Calculated properties

Within mBJ, rhombohedral Al4C3 (space group R-3m) (shear strain of +2.4% between the [1-100] and [11-20] directions) (remark: doubtful) is found to have a conduction-band effective mass of 0.36 m0. Bi2Te2ICl (space group P3m1) was studied in PET-MAD-S 1.6+D3(BJ) (machine-learned potential), where its elastic stiffness constant C44 equals 10.95 GPa and its Voigt-Reuss-Hill Poisson ratio ν_VRH equals 0.273. Mg4Pt2Ag (space group R-3m) was studied in PET-OMat-S (machine-learned potential), where its B_0 equals 80 GPa. MgLuCu2 (space group Amm2) was studied in PBEsol, where its lowest ω_opt(Γ) (< 0 if imaginary) equals 116.4 cm^-1. Within r2SCAN, BaGa2P2O7 (space group R32) (in the BaGa2B2O7 lattice) (remark: doubtful: a control may not isolate what it is meant to, or may not be quite as described) is found to have a conduction-band effective mass of 2.30 m0. Within r2SCAN, Ba2Cu2Cd2O5 (space group C2/m) is found to have a m_h* (harmonic average over directions) of 2.243 m0, an isotropic shear modulus μ (Hill approximation) of 24.34 GPa, a Hill Young's modulus E_H of 66.75 GPa, a Voigt-Reuss-Hill Poisson ratio ν_VRH of 0.371 and a polycrystalline P-wave velocity of 4.131 km/s. C8H10N2 (space group P2_1/c) was studied in HISS, where its computed direct band gap equals 8.472 eV and its m_h* (harmonic average over directions) equals 1.558 m0. LaAgW2O8 (space group I-4) (uniaxial strain ∥ [110]: +1%) was studied in HSE06, where its lattice constant c equals 11.61 Å, its theoretical density equals 7.181 g/cm³, its average nearest-neighbor distance equals 1.910 Å, its distance from silver to the closest atom in its first coordination shell equals 2.561 Å, its d_max from Ag to its first coordination shell equals 2.678 Å and its strain averaged over the two transverse directions equals -0.332 %. Ga2AlN3 (space group P3m1) (+1% biaxial strain in the (0001) plane) was studied in GW (G0W0 from HSE06), where its computed band-gap energy equals 4.32 eV. Experiment gives Ga2AlN3 (alloy, P63mc) a band gap of 4.09 eV (film, photoluminescence peak). In5Sn2 (space group C2/m) (+1.5% uniaxial strain along [100], other dimensions held) was studied in LDA (remark: doubtful), where its density of electronic states g(E) within roughly 0.2 eV on either side of the Fermi level equals 0.456 states/eV per atom. BN (space group F-43m) was studied in r2SCAN, where its volume equals 5.9 A^3/atom. When BN (F-43m) is measured, the volume is 5.91 Å³/atom (diffraction). Within HSE12s, TiRuSi (space group Pnma) (uniaxial strain ∥ [010]: +1%) is found to have a volume of 14.2 A^3/atom. Experimentally, unstrained TiRuSi (Ima2) has a volume of 14.16 Å³/atom (diffraction). CaZnV2O7 (space group C2) was studied in HSE06, where its elastic-constant Debye temperature T_D equals 390.4 K. Ba2OsP2 (space group I4/mmm) was studied in LDA (remark: doubtful: it includes the strain energy of another functional's geometry), where its ΔE_f equals -0.34 eV per atom. ordered HfBr2.5Cl0.5 (space group Amm2) was studied in r2SCAN+D3(BJ), where its isotropic shear modulus μ (Hill approximation) equals 9.16 GPa, its Hill Young's modulus E_H equals 22.66 GPa and its Voigt-Reuss-Hill Poisson ratio ν_VRH equals 0.237. SnBr2O3S2 (space group P3_121) was studied in r2SCAN+D3(BJ), where its m_h* (harmonic average over directions) equals 1.086 m0.